Formula & Symmetry & Theory & Remark & Result & experiment \\
\hline
ferroelectric RDP (RbH2PO4) & - & r2SCAN & - & r2SCAN band gap without spin-orbit coupling 6.03 eV & - \\
tetragonal Sr2TiTaO6 & P4/mmm & r2SCAN+U & - & ρ_calc 6.55 g/cm3 & - \\
orthorhombic LaPSe & Pnma & r2SCAN+rVV10 & - & bandgap pressure coefficient αP 20.4 meV/GPa; theoretical bandgap volume deformation potential αV -1.40 eV; theoretical logarithmic volume derivative of the minimum direct bandgap 0.34 eV; bulk modulus under hydrostatic loading 68.6 GPa & - \\
orthorhombic SrPd5Sn2 & Immm & r2SCAN & - & cell volume per atom 20 Å³/atom & - \\
cubic LaPdF6 & Fm-3m & r2SCAN & - & cell volume per atom 20 Å³/atom & - \\
rhombohedral AgSn2Se3S & R-3m & r2SCAN+rVV10 & - & ε2^inter(3 eV) 5.0; ε2^inter(5 eV) 12 & - \\
orthorhombic YRhGe & Pnma & r2SCAN & - & cell volume per atom 19 Å³/atom & - \\
Ba2CuAu3Bi4 & P-4m2 & r2SCAN+rVV10 & - & DOS at EF 0.34 per eV per atom & - \\
orthorhombic CuPtSnS4 & Imma & r2SCAN & - & per-atom electron population of the occupied Cu(3d) states 9.7; normalized first moment of the occupied Cu 3d projected density of states about EF -2.85 eV; per-atom electron population of the occupied Pt(5d) states 8.5; normalized first moment of the occupied Pt 5d projected density of states about EF -4.55 eV; per-atom electron population of the occupied Sn(5s) states 1.3; normalized first moment of the occupied Sn 5s projected density of states about EF -9.13 eV & - \\
hexagonal Ca2TeS & P63/mmc & r2SCAN+rVV10 & - & per-atom electron population of the occupied Te(5s) states 1.8; centre of gravity of the occupied Te 5s states with respect to the top of the valence band -10.20 eV; per-atom electron population of the occupied Te(5p) states 5.4; centre of gravity of the occupied Te 5p states with respect to the top of the valence band -1.73 eV; per-atom electron population of the occupied S(3p) states 5.4; centre of gravity of the occupied S 3p states with respect to the top of the valence band -2.82 eV & - \\
Y12Ni6Ge & Im-3 & r2SCAN & - & B0 60 GPa & - \\
rhombohedral K3Na3MnBr8 & R-3m & r2SCAN+U+rVV10 & - & Curie–Weiss temperature -1.9 K & - \\
tetragonal TbAg2Si2 & I4/mmm & r2SCAN & - & ε1 at 633 nm 0.01; Im(ε) at 633 nm 16 & - \\
monoclinic Ba2Hf3S8 & C2/m & r2SCAN+rVV10 & - & shear modulus 16.0 GPa; Young's modulus E 43.7 GPa; transverse contraction ratio 0.37; ρ_calc 5.07 g/cm3; bulk modulus under hydrostatic loading 54.2 GPa; universal anisotropy index (5G_V/GR + KV/KR − 6) 4.7 & - \\
C14 ScOs2 & - & r2SCAN & metallic, and in good metals electrons carry most of the heat & carrier thermal conductivity at room temperature according to the Wiedemann–Franz law 12 W/m·K; bulk-to-shear modulus ratio 3.79; longitudinal elastic wave velocity (vl) 4.88 km s⁻¹; transverse wave speed cT 2.16 km s⁻¹; mean acoustic wave velocity 2.44 km s⁻¹; T_Debye 285 K; minimum lattice thermal conductivity κ_min 0.79 W/m·K & Debye temperature 319 K (hexagonal Laves C14, MgZn2-type, calorimetric, low-temperature heat capacity) \\
VRu6Si5 & Cmmm & r2SCAN & - & ρ_calc 8.82 g/cm3 & - \\
monoclinic Hg2PdPuO6 & C2/m & r2SCAN & - & electron effective mass me* at 8° from c 6.4 m_e; electron effective mass along the b axis 6.7 m_e; me* (8° from a*) 14 m_e & - \\
monoclinic Ag5Se2F & Cm & r2SCAN & elastically unstable & elastic modulus c46 -3.3 GPa & - \\
orthorhombic CrRuAs2 & Pmn21 & r2SCAN & - & per-atom electron population of the occupied Cr(3d) states 5.0; normalized first moment of the occupied Cr 3d projected density of states about EF -2.09 eV; per-atom electron population of the occupied Ru(4d) states 7.4; normalized first moment of the occupied Ru 4d projected density of states about EF -2.49 eV; per-atom electron population of the occupied As(4s) states 1.6; normalized first moment of the occupied As 4s projected density of states about EF -11.66 eV & - \\
CaRhSi3 & I4mm & r2SCAN & - & B0 111 GPa & - \\
hexagonal YZnAl & P-6m2 & r2SCAN & metallic, and in good metals electrons carry most of the heat & bulk-to-shear modulus ratio 1.27; longitudinal elastic wave velocity (vl) 5.67 km s⁻¹; transverse wave speed cT 3.51 km s⁻¹; mean acoustic wave velocity 3.87 km s⁻¹; T_Debye 421 K; minimum lattice thermal conductivity κ_min 0.94 W/m·K & - \\
Gd(TeO3)Br & Pnma & r2SCAN & - & m*h,a 5.6 m_e; mh* along c 6.0 m_e; b-axis hole effective mass 9.3 m_e & - \\
tetragonal Cu2ZnIn & P4/mmm & r2SCAN & - & EFG tensor eigenvalue Vzz for Cu -0.61 ×10²¹ V/m²; ηQ(Cu) 0.04; absolute value of eQV_zz/h at the copper nucleus 3.23 MHz; highest NQR transition frequency for Cu 1.61 MHz; EFG tensor eigenvalue Vzz for Zn 2.40 ×10²¹ V/m²; ηQ(Zn) 0.00 & - \\
tetragonal MgZr2Ga9 & P4/mmm & r2SCAN & - & ρ_calc 6.70 g/cm3 & - \\